Computed values

Formula & Space group & System & Method & Remark & Result & measured \\
\hline
cubic Cr$_4$InTe$_8$ & F-43m, #216 & ferromagnetic alignment & GGA-PBEsol & - & lattice constant a 11.25 Å; density 6.272 g/cm³; mean distance to the nearest neighbour 2.695 Å & - \\
tetragonal CrFe$_2$Ni$_5$ & I4/mmm, #139 & - & GGA-PBEsol & doubtful & lattice constant a 4.925 Å; lattice constant c 7.087 Å; density 8.832 g/cm³; mean distance to the nearest neighbour 2.462 Å; shortest distance from Fe to its first shell of neighbours 2.462 Å; longest distance from Fe to its first shell of neighbours 2.484 Å & - \\
trigonal In$_3$Ga$_5$Se$_5$S$_3$ & P3m1, #156 & +0.75% biaxial strain parallel to (0001) & r²SCAN+D3(BJ) & - & lattice constant a 3.819 Å; lattice constant c 32.15 Å; density 4.843 g/cm³; mean distance to the nearest neighbour 2.483 Å; shortest distance from In to its first shell of neighbours 2.509 Å; longest distance from In to its first shell of neighbours 2.787 Å & - \\
rhombohedral RuCoNi$_2$Si$_8$ & R-3m, #166 & -1% uniaxial strain parallel to [1-100] & GGA-PBEsol & - & lattice constant a 3.786 Å; lattice constant c 38.03 Å; density 5.261 g/cm³; mean distance to the nearest neighbour 2.317 Å; shortest distance from Ni to its first shell of neighbours 2.322 Å; longest distance from Ni to its first shell of neighbours 2.349 Å & - \\
thiourea phase V (CH$_4$N$_2$S) & - & - & HSE06+D3 & - & lattice constant a 7.447 Å; lattice constant b 8.529 Å; lattice constant c 5.488 Å; density 1.450 g/cm³; mean distance to the nearest neighbour 1.139 Å; shortest distance from C to its first shell of neighbours 1.328 Å & a = 7.657, b = 8.588, c = 5.485 Å (diffraction, on the paper's own axes) \\
Ba4RhP & C2/m & -1.6% biaxial strain in the (001) plane & r²SCAN & - & lattice constant a 15.81 Å; lattice constant b 4.509 Å; lattice constant c 8.025 Å; density 4.003 g/cm³; mean distance to the nearest neighbour 3.078 Å; shortest distance from P to its first shell of neighbours 3.135 Å & - \\
r-BS & - & - & r²SCAN+rVV10 & - & lattice constant a 3.048 Å; lattice constant c 20.38 Å; density 2.604 g/cm³; mean distance to the nearest neighbour 1.823 Å; shortest distance from B to another atom 1.698 Å & a = 3.059, c = 20.371 Å (rhombohedral r-BS, hexagonal setting, powder X-ray diffraction) \\
rhombohedral BaZrN$_2$ & R-3m, #166 & +0.8% biaxial strain parallel to (10-10) & r²SCAN & - & lattice constant a 3.412 Å; lattice constant c 19.06 Å; density 6.610 g/cm³; mean distance to the nearest neighbour 2.418 Å; shortest distance from N to its first shell of neighbours 2.287 Å; longest distance from N to its first shell of neighbours 2.305 Å & - \\
orthorhombic CoPdNi & Imm2, #44 & +0.8% biaxial strain parallel to (001) & GGA-PBEsol & - & lattice constant a 2.610 Å; lattice constant b 3.566 Å; lattice constant c 7.743 Å; density 10.32 g/cm³; mean distance to the nearest neighbour 2.513 Å; shortest distance from Co to its first shell of neighbours 2.507 Å & - \\
triclinic Ni$_2$Pd$_2$Au$_3$In$_2$ & P1, #1 & Cm atomic arrangement & r²SCAN & - & lattice constant a 4.059 Å; lattice constant b 4.744 Å; lattice constant c 8.457 Å; density 13.37 g/cm³; mean distance to the nearest neighbour 2.745 Å & - \\
rhombohedral TiSn$_2$S$_3$Se$_3$ & R3, #146 & - & r²SCAN+rVV10 & - & lattice constant a 6.408 Å; lattice constant c 18.11 Å; density 4.784 g/cm³; mean distance to the nearest neighbour 2.530 Å & - \\
TaNaI6 & C2/m, No. 12 & -1% biaxial strain in the (010) plane & HSE06+D3 & - & lattice constant a 7.507 Å; lattice constant b 12.50 Å; lattice constant c 7.256 Å; density 4.994 g/cm³; mean distance to the nearest neighbour 2.781 Å; shortest distance from Na to its first shell of neighbours 3.091 Å & - \\
trigonal MgMoF$_6$ & P-31c, #163 & +0.8% biaxial strain parallel to (0001) & HSE & - & lattice constant a 5.109 Å; lattice constant c 9.491 Å; density 3.626 g/cm³; mean distance to the nearest neighbour 1.960 Å; shortest distance from F to its first shell of neighbours 1.954 Å; longest distance from F to its first shell of neighbours 2.004 Å & - \\
Ag2CuInS4 & I-42m & +1.6% biaxial strain in the (001) plane & r²SCAN & - & lattice constant a 5.548 Å; lattice constant c 11.48 Å; density 4.907 g/cm³; mean distance to the nearest neighbour 2.351 Å; shortest distance from Ag to its first shell of neighbours 2.491 Å; longest distance from Ag to its first shell of neighbours 2.491 Å & - \\
Mg2Mn2S3Te & Cm & spins parallel & GGA-PBEsol & - & lattice constant a 7.098 Å; lattice constant b 4.098 Å; lattice constant c 13.50 Å; density 3.283 g/cm³; mean distance to the nearest neighbour 2.452 Å & - \\
calcite-type FeBO$_3$ & - & -2% uniaxial strain parallel to [0001] & r²SCAN & - & lattice constant a 4.644 Å; lattice constant c 14.16 Å; density 4.320 g/cm³; mean distance to the nearest neighbour 1.507 Å; shortest distance from Fe to its first shell of neighbours 2.019 Å; longest distance from Fe to its first shell of neighbours 2.019 Å & unstrained FeBO3 (R-3c): a = 4.626, c = 14.493 Å (diffraction); unstrained FeBO3 (trigonal, R-3c): density = 4.28 g/cm³ (298 K, X-ray density) \\